DFT results

Crystal & Symmetry & Case & Method & Remark & Result & experiment \\
\hline
S & P3221 & +1% uniaxial strain along [0001] & r2SCAN+D3(BJ) & - & strain energy per atom 0.977 meV/atom; uniaxial tensile stress (negative in compression) 1.415 GPa & - \\
Lu3C2 & P-3m1 & - & PBEsol & - & elastic constant C33 80.49 GPa; elastic constant C44 14.56 GPa; polycrystalline Poisson's ratio ν (Hill average) 0.258 & - \\
Na2InBO4 & I-4 & - & HSE06 & - & calculated smallest direct gap 4.440 eV; directional harmonic mean hole mass ⟨1/m_h*⟩⁻¹ 2.836 m₀ & - \\
SbPOCl8 & Pnma & - & r2SCAN+D3(BJ) & without LO-TO splitting & highest-frequency Γ mode without LO–TO splitting 1154 cm⁻¹ & - \\
Sr2CuGe & R3m & - & r2SCAN & doubtful & near-Fermi-level density of states (DOS, window half-width ≈ 0.2 eV) 0.627 states/eV per atom; mean carrier speed at the Fermi energy 3.272 10⁵ m/s & - \\
Y2Ni4AlSi3 & P-4m2 & -1.6% (001) biaxial strain & r2SCAN & doubtful & near-Fermi-level density of states (DOS, window half-width ≈ 0.2 eV) 0.520 states/eV per atom & - \\
LiIrS2 & P-3m1 & - & RPA@r2SCAN & - & heat of formation -0.91 eV/atom & - \\
LaMoN3 & P21/m & +2% biaxial strain in the (001) plane, other dimensions held & r2SCAN & - & electron effective mass m* 1.10 m₀ & - \\
SnGe3 & P3m1 & - & LAK & - & near-Fermi-level density of states (DOS, window half-width ≈ 0.2 eV) 0.141 states/eV per atom & - \\
Gd2CoAl4Ge2 & I4/mmm & - & MACE-MPA-0 (machine-learned potential) & - & heat of formation -0.66 eV/atom & - \\
MgHg5Te6 & P3m1 & - & r2SCAN & - & average volume per atom 35.3 Å³ per atom & - \\
CrAs2 & Pnnm & spins up-down-up-down & HSE12s & - & calculated energy band gap 0.00 eV & - \\
CSi4 & I41/amd & - & HSE06 & - & near-Fermi-level density of states (DOS, window half-width ≈ 0.2 eV) 0.040 states/eV per atom; G_Hill 86.53 GPa; Hill-averaged Young's modulus 211.2 GPa; elastic constant C11 238.8 GPa; elastic constant C12 52.13 GPa; elastic constant C13 79.69 GPa & - \\
Mg2ZnAl & P4mm & - & SOGGA & - & heat of formation 0.02 eV/atom & - \\
lithium cyanamide & I4/mmm & -0.5% (001) biaxial strain & PBEsol & without LO-TO splitting & highest-frequency Γ mode without LO–TO splitting 2076 cm⁻¹ & unstrained Li2CN2 (I4/mmm): highest zone-centre phonon 2035 cm⁻¹ (powder, diffuse-reflectance FTIR) \\
Co3Au3Sn2 & P-4m2 & - & HSE06 & - & calculated energy band gap 0.00 eV & - \\
NbW2MoS8 & P3m1 & +1.2% uniaxial strain along [1-100] & N12 & - & calculated energy band gap 0.00 eV & - \\
Pd3In & Pm-3m & - & HSE03 & - & near-Fermi-level density of states (DOS, window half-width ≈ 0.2 eV) 0.511 states/eV per atom; mean carrier speed at the Fermi energy 5.402 10⁵ m/s & - \\
CaEuFe4Si4 & Cmmm & -3% biaxial strain in (010), no Poisson relaxation & HSE06 & doubtful & strain energy per atom 19.14 meV/atom; ⟨σ_∥⟩ (tension positive) -6.308 GPa & - \\
PtCu3 & P4/nmm & +2.4% (001) biaxial strain & PBEsol & doubtful & strain energy per atom 3.758 meV/atom & - \\
Mg4NiRhFe2Sb4 & I222 & - & PBEsol & - & average volume per atom 18.5 Å³ per atom & - \\
barium aluminum tantalate & Fm-3m & - & SevenNet-0 (machine-learned potential) & - & heat of formation -3.03 eV/atom & - \\
ε-nickel nitride & - & +3% biaxial strain in (10-10), no Poisson relaxation & HSE06 & - & near-Fermi-level density of states (DOS, window half-width ≈ 0.2 eV) 0.373 states/eV per atom; strain energy per atom 22.61 meV/atom; ⟨σ_∥⟩ (tension positive) 11.51 GPa & - \\
Hf2MnS4 & C2/m & - & r2SCAN-L & doubtful: it includes the strain energy of another functional's geometry & heat of formation -1.49 eV/atom & - \\
Gd4PtHg2Ga & Pmmm & uniaxial strain ε = -0.75% along [010] & PBEsol & - & average volume per atom 23.4 Å³ per atom & - \\
ZnO & R3m & -3% biaxial strain in the (10-10) plane, other dimensions held & PBEsol & - & directional harmonic mean hole mass ⟨1/m_h*⟩⁻¹ 0.423 m₀; strain energy per atom 23.30 meV/atom; ⟨σ_∥⟩ (tension positive) -10.74 GPa & unstrained ZnO (wurtzite, P63mc): hole mass 0.59 m_e \\
FeNi4Cu3 & P4/mmm & - & PBEsol & - & calculated energy band gap 0.00 eV & - \\
CoRhAs2 & Pmc21 & - & PET-OMat-S (machine-learned potential) & - & bulk elastic modulus 154 GPa & - \\
NiAgIr6 & P4/mmm & at the lattice parameters of PtAgIr6 & HSE06 & - & bulk elastic modulus 262 GPa & - \\
AlSe2 & P-1 & - & r2SCAN+D3(BJ) & - & G_Hill 12.94 GPa; Hill-averaged Young's modulus 32.27 GPa; polycrystalline Poisson's ratio ν (Hill average) 0.247 & - \\
Ba2Ca2Au4BiSb3 & Cm & - & PBEsol & - & heat of formation -0.85 eV/atom & - \\
Cr2CdC & Cm & ↑↑ spin arrangement & PBEsol & doubtful & largest local magnetic moment (spin contribution) 0.108 μB & - \\